DFT results

compound; symmetry; system; method; remark; result; experiment
orthorhombic CrYO3; -; (010)-layered antiferromagnetic order; AM05; -; maximum spin magnetic moment on a single atom 2.606 Bohr magnetons; CrYO3 (Pnma): ordered moment 2.96 μB (for Cr, 4.2 K)
Mn2HgTe3; I-4m2; spins alternating (100) planes; GGA-PBEsol; -; "maximum spin magnetic moment on a single atom 4.104 Bohr magnetons; energy difference ΔE with respect to the ferromagnetically initialised state -110.2 meV per Mn atom"; -
LiMgPdSn-type CoFeRuSi; -; -; GGA-PBEsol; -; "maximum spin magnetic moment on a single atom 2.806 Bohr magnetons; Hill-averaged Poisson ratio 0.320; isotropic aggregate V_P 6.623 km s⁻¹; transverse acoustic velocity v_T in polycrystalline form 3.408 km s⁻¹; Debye characteristic temperature from elastic data 501.3 K"; -
WEuLuC2; Pnma; -; PBE+U; -; maximum spin magnetic moment on a single atom 6.670 Bohr magnetons; -
Co2SO6; P4_2/mnm; -; r²SCAN; -; maximum spin magnetic moment on a single atom 2.900 Bohr magnetons; -
CrSBr; Pmmn; -; vdW-DF-C09; -; maximum spin magnetic moment on a single atom 3.029 Bohr magnetons; ordered moment 3.09 μB (orthorhombic FeOCl-type, for Cr, 1.8 K, neutron powder diffraction)
CdMnSeTe; Cm; -; LDA; -; maximum spin magnetic moment on a single atom 4.173 Bohr magnetons; -
NaFeO2; R-3m; spins alternating (10-11) planes; HSE; -; maximum spin magnetic moment on a single atom 0.913 Bohr magnetons; NaFeO2 (β, Pna21): ordered moment 4.2 μB (for Fe, 290 K)
Cu3Co3Sb2; P4mm; -; GGA-PBEsol; -; maximum spin magnetic moment on a single atom 1.013 Bohr magnetons; -
Fe2SrB2O7; R32; -; r²SCAN; -; maximum spin magnetic moment on a single atom 3.980 Bohr magnetons; -
YAgCoF6; P321; -; r²SCAN; -; maximum spin magnetic moment on a single atom 2.780 Bohr magnetons; -
Li3FeP2O8; P21/m; -; r²SCAN; -; maximum spin magnetic moment on a single atom 4.170 Bohr magnetons; -
CrNbO4; I-4m2; +1% biaxial strain in the (110) plane, other dimensions held; r²SCAN; -; "maximum spin magnetic moment on a single atom 2.864 Bohr magnetons; energy relative to the unstrained structure 2.485 meV/atom; half-trace of the in-plane stress tensor (compression negative) 3.732 GPa"; -
NiPbAsO4; P-1; -; PBE+U; -; maximum spin magnetic moment on a single atom 1.060 Bohr magnetons; -
CrNaP2O7; P2_1; -; r²SCAN; -; maximum spin magnetic moment on a single atom 2.870 Bohr magnetons; -
Al7CoBi4O18; P2; -; PBE+U; -; maximum spin magnetic moment on a single atom 0.000 Bohr magnetons; -
MnSiN2; Pna2_1; ferromagnetic; vdW-DF-cx; -; maximum spin magnetic moment on a single atom 4.438 Bohr magnetons; -
MnTiCd2O6; P4/mmm; -; GGA-PBE; -; maximum spin magnetic moment on a single atom 2.629 Bohr magnetons; -
Ta2HfNiO8; P2; -; GGA-PBE; -; maximum spin magnetic moment on a single atom 1.588 Bohr magnetons; -
VAsF; Cmmm; -; HSE; not the ground state; maximum spin magnetic moment on a single atom 1.921 Bohr magnetons; -
PdCuNa4F8; P-1; +1.6% isotropic strain within the (100) plane; vdW-DF-cx; -; maximum spin magnetic moment on a single atom 0.675 Bohr magnetons; -
Pt6MnSi; P4/mmm; -; GGA-PBEsol; "not the ground state; doubtful"; maximum spin magnetic moment on a single atom 3.783 Bohr magnetons; -
Cr2MnO4; F-43m; -1% isotropic strain within the (001) plane; r²SCAN; -; maximum spin magnetic moment on a single atom 3.923 Bohr magnetons; -
PdCo3; P-3m1; uniaxial [0001] strain of +1.5%; GGA-PBEsol; -; "maximum spin magnetic moment on a single atom 1.920 Bohr magnetons; energy relative to the unstrained structure 2.667 meV/atom; uniaxial normal stress (compression negative) 4.825 GPa"; -